Computed values

When SiC (I212121) is calculated with LDA, the mean atomic volume is 10.6 Å³/atom. In experiments on SiC (R3m), the volume is 10.33 Å³/atom (diffraction).
When Ca6S5Se (C2/m) (at 2 GPa) is calculated with r²SCAN, the lattice parameter a is 6.953 angstrom, the lattice parameter b is 12.04 angstrom, the c is 6.952 angstrom, the calculated density is 2.903 g cm⁻³, the mean distance to the closest neighbouring atom is 2.811 angstrom and the shortest Se nearest-neighbour distance is 2.882 angstrom.
We ran OFR2 on Au$_{5}$PtCr$_{2}$ (I4/mmm) and found that its magnetization M is 1.11 μB per atom.
We ran BEEF-vdW on AgCdAsS4 (I-4) and found that its calculated minimum vertical band gap is 1.429 eV.
We ran r2SCAN0 on CuAlTe2 (I-42d) (-1.5% biaxial strain in the (100) plane) and found that its calculated E$_{gap}$ is 3.07 eV. In the lab, unstrained CuAlTe2 (chalcopyrite, I-42d) shows a band gap of 2.06 eV (300 K).
We ran WC on WTaN$_{2}$ (Cmc2$_{1}$) and found that its D(E) averaged from about 0.2 eV below to about 0.2 eV above E$_{F}$ is 0.406 states/eV per atom.
We ran HSE on Al$_{3}$PSb$_{2}$ (P3m1) (uniaxial strain ∥ [0001]: +1.6%) and found that its calculated minimum vertical band gap is 0.893 eV.
We ran LDA on TiWTa$_{2}$C$_{2}$ (Pm) (remark: doubtful: it includes the strain energy of another functional's geometry) and found that its enthalpy of formation is -0.56 eV per atom.